Calculated properties

PBE gives a C-on-N substitution (site 2 of 7) in AlGaIn5N7 (No. 8) (1/21 substitution) a substitutional energy of 2.83 eV.

revPBE gives the (111) surface of damiaoite (In2Pt) (18.7 Å thin film) (remark: doubtful: it includes the strain energy of another functional's geometry) a γ_surf of 0.61 J/m².

LDA predicts that a two-dimensional crystal of tantalum disulfide (No. 166) (1 monolayer) has an electronic density of states near the Fermi level (within about 0.2 eV) of 0.503 states/eV per atom.

PBE gives ZrVS4 (P2/m) a net spin moment of 0.17 Bohr magnetons per atom.

r2SCAN predicts that a neutral Ar interstitial in KBiS2 (R-3m) (28-atom cell) has a computed largest spacing between adjacent energy levels near the Fermi level of 1.847 eV and a computed occupied-unoccupied gap of 1.847 eV. When undoped KBiS2 (R-3m) is measured, the band gap is 1.55 eV (powder, diffuse reflectance).

vdW-DF2 predicts that a (100)-oriented film of magnesium metasilicate (film thickness ~10 Å, plane indexed on the ordered lattice, Ti replacing the outermost Si atoms) has a valence band maximum below the vacuum level of 7.03 eV.

PBE+D3(BJ) predicts that As substituting for Se in beta-InSe (P63/mmc) (1 in 16) has a substitutional energy of 1.56 eV.

PBEsol gives NbGeSb (No. 129) a unit cell dimension a of 3.698 Å, a length of lattice vector c of 8.192 Å, a ρ of 8.515 g/cm3, a mean nearest-neighbour distance of 2.735 Å and a shortest nearest-neighbor distance of 2.615 Å.